{"formula": "La2SO10Se2", "sg": "C2/c", "case": "temperature: 300", "xc": "HSE06", "lattice thermal conductivity along the c axis at 300 K (BTE, HSE06) [W/m-K]": 1.08}
{"formula": "Al4GeO8", "sg": "P-4m2", "case": "temperature: 300", "xc": "HSE06", "lattice thermal conductivity along the c axis at 300 K (BTE, HSE06) [W/m-K]": 30.87}
{"formula": "Zn3Si2O7", "sg": "C222_1", "case": "temperature: 300", "xc": "HSE06", "lattice thermal conductivity along the c axis at 300 K (BTE, HSE06) [W/m-K]": 13.44}
{"formula": "Os2GeP2S", "sg": "Pm", "case": "temperature: 300", "xc": "HSE06", "lattice thermal conductivity along the c axis at 300 K (BTE, HSE06) [W/m-K]": 35.66}
{"formula": "CaNaKSiS4", "sg": "P2_1", "case": "temperature: 300", "xc": "HSE06", "lattice thermal conductivity along the c axis at 300 K (BTE, HSE06) [W/m-K]": 0.66}
{"formula": "BeHgSe2", "sg": "I-42d", "case": "temperature: 300", "xc": "HSE06", "lattice thermal conductivity along the c axis at 300 K (BTE, HSE06) [W/m-K]": 1.96}
{"formula": "Co2NiCaO6", "sg": "Cm", "case": "temperature: 300", "xc": "HSE06", "lattice thermal conductivity along the c axis at 300 K (BTE, HSE06) [W/m-K]": 14.57}
{"formula": "Ca2Tl2O5", "sg": "C2/m", "case": "temperature: 300", "xc": "HSE06", "lattice thermal conductivity along the c axis at 300 K (BTE, HSE06) [W/m-K]": 1.44}
{"formula": "delafossite CoCuO2", "sg": "R-3m", "case": "temperature: 300, grain: 20", "xc": "HSE06", "lattice thermal conductivity along the c axis at 300 K (BTE, HSE06) [W/m-K]": 119.36}
{"formula": "LaZnGa2AlP4O", "sg": "P63mc", "case": "temperature: 300", "xc": "HSE06", "lattice thermal conductivity along the c axis at 300 K (BTE, HSE06) [W/m-K]": 8.65}
{"formula": "rutile GeO2", "sg": "P4_2/mnm", "case": "temperature: 300", "xc": "HSE06", "lattice thermal conductivity along the c axis at 300 K (BTE, HSE06) [W/m-K]": 62.85, "measured": "GeO2 (P42/mnm): thermal conductivity 52.9 W/(m K) (film, 1100 nm, along c, 300 K, time-domain thermoreflectance)"}
{"formula": "2H-SiC", "case": "temperature: 300", "xc": "HSE06", "lattice thermal conductivity along the c axis at 300 K (BTE, HSE06) [W/m-K]": 481.74, "measured": "SiC (4H, P63mc): thermal conductivity 345 W/(m K) (single crystal, along c, 300 K, semi-insulating)"}
{"formula": "Pt2SiS6", "sg": "P-31m", "case": "temperature: 300", "xc": "HSE06+D3", "lattice thermal conductivity along the c axis at 300 K (BTE, HSE06) [W/m-K]": 5.97}
{"formula": "TaSbO5", "sg": "Cc", "case": "temperature: 300", "xc": "HSE06", "lattice thermal conductivity along the c axis at 300 K (BTE, HSE06) [W/m-K]": 17.92}
{"formula": "Be2Si7S16", "sg": "I-42m", "case": "temperature: 300", "xc": "HSE06", "lattice thermal conductivity along the c axis at 300 K (BTE, HSE06) [W/m-K]": 7.26}
{"formula": "MgGeN2", "sg": "Pmc21", "case": "temperature: 300", "xc": "HSE06", "lattice thermal conductivity along the c axis at 300 K (BTE, HSE06) [W/m-K]": 80.62}